First-principles data

Formula; Space group; System; Theory; Remark; Result; experiment
orthorhombic BiScLa3Sb3; #38; in the La3YBiSb3 lattice; GAM; -; density of states within about 0.2 eV of the Fermi level 0.188 states/eV per atom; -
GeBiTe3; P21/m; -; rev-vdW-DF2; -; energy of formation -0.11 eV/atom; -
trigonal ZrHf3Sb2As2; #164; P-3m1 ordering, 20% unlike pairs; optPBE-vdW; doubtful: it includes the strain energy of another functional's geometry; energy relative to the P3m1 order 0.017 meV/atom; -
monoclinic Al2Ga2AsSb3; #5; -; vdW-DF2; -; calculated band gap 0.00 eV; -
rhombohedral Cu3MoTi3; #160; -; EAM (force field); -; bulk modulus 109 GPa; -
monoclinic C5H8S3; #15; -; rVV10; -; mean electron mass 2.55 m_e; -
orthorhombic CN; #58; -; HSE06; -; bulk modulus 379 GPa; bulk modulus = 365 GPa (single crystal, single-crystal XRD on decompression)
tetragonal PtAgNi8La4Sb6; #121; -; r2SCAN; -; volume 19.6 Å³/atom; -
monoclinic Ni5Mn; #12; -; MACE-MPA-0 (machine-learned potential); -; lowest optical phonon at the zone centre (negative if imaginary) 121.0 cm⁻¹; -
monoclinic Zn2Cd5STe6; #8; -; PET-OMat-S+D3(BJ) (machine-learned potential); -; "shear modulus (Hill average) 15.14 GPa; Young's modulus (Hill average) 40.72 GPa; Poisson's ratio (Hill average) 0.345; longitudinal speed of sound in a polycrystal 3.360 km/s; transverse speed of sound in a polycrystal 1.634 km/s; elastic Debye temperature 173.7 K"; -
rhombohedral Sc3S; #167; -; PBEsol; doubtful: the average over energy may be far from the value at the Fermi level itself, and can even change the other way; density of states within about 0.2 eV of the Fermi level 1.227 states/eV per atom; -
monoclinic Al3S4; #12; -; MS0; -; density of states within about 0.2 eV of the Fermi level 0.144 states/eV per atom; -
rhombohedral B6Sb; #166; -; PET-OMAD-S (machine-learned potential); -; "elastic constant C44 117.7 GPa; Poisson's ratio (Hill average) 0.185; longitudinal speed of sound in a polycrystal 8.623 km/s; transverse speed of sound in a polycrystal 5.362 km/s; elastic Debye temperature 811.6 K"; -
trigonal GeGaSbSe; #156; -; SCAN; doubtful: it includes the strain energy of another functional's geometry; energy of formation -0.23 eV/atom; -
Ni2Cu3; Immm; -; rev-vdW-DF2; -; "density of states within about 0.2 eV of the Fermi level 0.979 states/eV per atom; spin polarisation near the Fermi level -27.99 %; largest spin moment on one atom 0.151 μB"; -
tetragonal Ru6FeW; #123; +3.38% shear, axes [001] and [110]; PBEsol+DMFT; not the ground state; "largest lasting moment of a d shell in the paramagnet 1.181 μB; largest instantaneous moment of a d shell 2.162 μB; mass enhancement of the quasiparticles 1.627"; -
C17H22O5S; P1; at 3 GPa; RS-DDH; -; calculated smallest direct gap 5.787 eV; -
monoclinic CrVHf4N4; #8; -; r2SCAN; -; volume 12.3 Å³/atom; -
trigonal Al2Cr3NbC2; #156; -3% equibiaxial strain in (0001), other strain components zero; HSE06; doubtful: the average over energy may be far from the value at the Fermi level itself, and can even change the other way; density of states within about 0.2 eV of the Fermi level 0.310 states/eV per atom; -
tetragonal Cu6IrNi; #123; -; MS-B86bl; -; density of states within about 0.2 eV of the Fermi level 0.740 states/eV per atom; -
MgAu2SiSe4; I-42m; -; LDA; -; energy of formation -0.34 eV/atom; -
ilmenite TiNiO3; -; uniaxial [0001] strain of -2%; r2SCAN; -; calculated band gap 2.12 eV; -
trigonal ZnTlSbBr6; #149; -; PET-OMAD-S (machine-learned potential); -; energy of formation -0.83 eV/atom; -
SnPtS2Te2; P2/m; +2.4% biaxial strain in the (001) plane; SCAN; -; density of states within about 0.2 eV of the Fermi level 0.116 states/eV per atom; -